r²SCAN+U predicts that monoclinic LiFe<sub>2</sub>P<sub>3</sub>O<sub>10</sub> (space group No. 11) has a volume of 11.1 Å³ per atom.

r²SCAN+U predicts that monoclinic Li<sub>4</sub>NiOsO<sub>6</sub> (space group No. 5) has a volume of 8.8 Å³ per atom.

DFT (r2SCAN) predicts that CeRuAsH (space group P4/nmm) has a volume of 16.4 Å³ per atom.

r²SCAN+rVV10 gives C16H32N2O9 (space group C2) a volume of 7.0 Å³ per atom.

r²SCAN+U predicts that triclinic NiFe<sub>2</sub>Ti<sub>3</sub>(PO<sub>4</sub>)<sub>6</sub> (space group No. 1) has a volume of 12.1 Å³ per atom.

DFT (r2SCAN) predicts that monoclinic MgIn<sub>2</sub>F<sub>4</sub> (space group No. 15) has a volume of 16.6 Å³ per atom.

DFT (r2SCAN) predicts that monoclinic Na<sub>2</sub>TiTe<sub>3</sub>O<sub>12</sub> (space group No. 12) has a volume of 14.4 Å³ per atom.

DFT (r2SCAN) gives tetragonal Ta<sub>8</sub>Rh (space group No. 139) a volume of 17.5 Å³ per atom.

DFT (r2SCAN) predicts that LaSc2Zn (space group Immm) has a volume of 25.3 Å³ per atom.

DFT (r2SCAN) gives cubic Y<sub>4</sub>MgAl<sub>12</sub> (space group No. 229) a volume of 19.9 Å³ per atom.

DFT (r2SCAN) predicts that NdSiBO5 (space group P31) has a volume of 11.2 Å³ per atom.

DFT (r2SCAN) gives Fe2MnAl (space group P4mm) a volume of 12.8 Å³ per atom.

r²SCAN+rVV10 gives KPu4Br8 (space group R-3m) a volume of 33.5 Å³ per atom.

DFT (r2SCAN) predicts that cubic Li<sub>3</sub>Tl (space group No. 225) has a volume of 18.3 Å³ per atom. In experiments on it, the volume is 18.55 Å³/atom (diffraction).

DFT (r2SCAN) gives monoclinic Sc<sub>6</sub>Se<sub>2</sub>S (space group No. 14) a volume of 20.9 Å³ per atom.

DFT (r2SCAN) gives rhombohedral Zn<sub>2</sub>GaSbO<sub>6</sub> (space group No. 146) a volume of 10.4 Å³ per atom.

DFT (r2SCAN) predicts that monoclinic silver hexathiohypodiphosphate (Ag<sub>2</sub>PS<sub>3</sub>) (space group No. 14) has a volume of 21.5 Å³ per atom. Experiment gives Ag2PS3 (P21/c) a volume of 20.92 Å³/atom (diffraction).

r²SCAN+U gives monoclinic Mg<sub>2</sub>CrSbO<sub>6</sub> (space group No. 11) a volume of 10.2 Å³ per atom.

DFT (r2SCAN) gives tetragonal Ca<sub>4</sub>RhAu (space group No. 123) a volume of 28.8 Å³ per atom.

DFT (r2SCAN) predicts that tetragonal BaYMg<sub>2</sub> (space group No. 123) has a volume of 33.9 Å³ per atom.

DFT (r2SCAN) gives hexagonal SrFe<sub>2</sub>Al<sub>9</sub> (space group No. 191) a volume of 17.7 Å³ per atom.

DFT (r2SCAN) gives SrPd6In6 (space group Immm) a volume of 19.4 Å³ per atom.

DFT (r2SCAN) gives orthorhombic SrCaSnN (space group No. 63) a volume of 23.8 Å³ per atom.

DFT (r2SCAN) predicts that Ba2Lu(BO3)2Cl (space group P21/m) has a volume of 15.7 Å³ per atom.

DFT (r2SCAN) gives rhombohedral LaNiRhGa (space group No. 160) a volume of 19.2 Å³ per atom.

DFT (r2SCAN) predicts that hexagonal Ba<sub>3</sub>YbRuIrO<sub>9</sub> (space group No. 186) has a volume of 14.3 Å³ per atom.

DFT (r2SCAN) predicts that orthorhombic zinc sulfate (ZnSO<sub>4</sub>) (space group No. 31) has a volume of 10.7 Å³ per atom. Experimentally, ZnSO4 (Pnma) has a volume of 11.55 Å³/atom (diffraction).

r²SCAN+rVV10 predicts that monoclinic IrS<sub>4</sub> (space group No. 14) has a volume of 18.6 Å³ per atom.

DFT (r2SCAN) gives ScMgIn (space group P-62m) a volume of 22.8 Å³ per atom.

r²SCAN+U predicts that CsPbCrF6 (space group Imma) has a volume of 17.9 Å³ per atom.

DFT (r2SCAN) predicts that RbK2Pb2F7 (space group C2/m, No. 12) has a volume of 21.0 Å³ per atom.

DFT (r2SCAN) gives tetragonal CoNi<sub>4</sub>Pd<sub>3</sub> (space group No. 139) a volume of 12.4 Å³ per atom.